Calculations on HfTiNbGe (No. 99) with HSE yield a V/N of 17.7 A^3/atom. With PET-MAD-S 1.6 (machine-learned potential), we obtain for Ti3WPd2 (No. 65) (at 1.5 GPa) a V/N of 15.5 A^3/atom. Calculations on Cu3Sn4 (No. 12) with r2SCAN+D3(BJ)-ATM yield a V/N of 19.4 A^3/atom. Calculations on NaCaLaBr6 (No. 143) (-2.25% biaxial strain in the (11-20) plane) with GGA-PBEsol yield a V/N of 26.6 A^3/atom. Calculations on CS2 (carbon bisulfide) (No. 167) with rVV10 yield a V/N of 25.2 A^3/atom. Calculations on ordered GaP0.25Sb0.75 (No. 65) with LDA yield a V/N of 21.0 A^3/atom. With r²SCAN, we obtain for ZrV2N3 (No. 155) a V/N of 9.7 A^3/atom. With SevenNet-0 (machine-learned potential), we obtain for CaSc2ZrO6 (No. 148) a V/N of 14.4 A^3/atom. With MS1, we obtain for GaAlAs2 (Pmc21) a V/N of 23.1 A^3/atom. With GGA-PBEsol, we obtain for Rb2AgSb (No. 63) a V/N of 36.5 A^3/atom. Calculations on ordered In0.5Sc0.5BN2 (No. 121) with PET-OMAD-S (machine-learned potential) yield a V/N of 9.6 A^3/atom. With GGA-PBEsol, we obtain for RbNa2OCl (No. 127) a V/N of 22.7 A^3/atom. With r²SCAN, we obtain for ordered KNa0.5Li0.5Se (No. 115) a V/N of 26.8 A^3/atom. Calculations on Ti2Ge5C7 (No. 160) with PET-OMat-S (machine-learned potential) yield a V/N of 12.6 A^3/atom. With r²SCAN, we obtain for NbAs (niobium monoarsenide) (No. 109) (-2% biaxial strain in the (110) plane) a V/N of 17.0 A^3/atom. In experiments on unstrained NbAs (I41md), the volume is 17.39 Å³/atom (diffraction). Calculations on Fe2Zn2OTe3 (No. 21) with HISS (remark: doubtful: it relaxed to a cell whose proportions differ from the given one's by over 8%) yield a V/N of 23.7 A^3/atom. With N12, we obtain for NaCl-type cadmium monosulfide (+1% uniaxial strain along [110]) a V/N of 19.9 A^3/atom. Experimentally, unstrained CdS (F-43m) has a volume of 24.81 Å³/atom (diffraction). With r²SCAN, we obtain for Rb2TiF4Cl2 (C2/m) a V/N of 21.2 A^3/atom. Calculations on ordered Sn0.25Ge0.5Si0.25O2 (No. 71) with GGA-PBEsol yield a V/N of 9.7 A^3/atom. With GGA-PBEsol, we obtain for HfIrCoIn (Imm2) a V/N of 15.9 A^3/atom. Calculations on fluorite calcium difluoride with AFQMC yield a V/N of 13.5 A^3/atom. Measurements on it find a volume of 13.50 Å³/atom (100 K, diffraction). Calculations on Lu4Se3O4 (Amm2) with OFR2 yield a V/N of 16.7 A^3/atom. With GGA-PBEsol, we obtain for ordered SrZn0.5Cd0.5OSe (No. 8) a V/N of 21.8 A^3/atom. With GGA-PBEsol, we obtain for beta-strontium dibromide a V/N of 32.6 A^3/atom. As measured, SrBr2 (P4/n) has a volume of 32.08 Å³/atom (diffraction).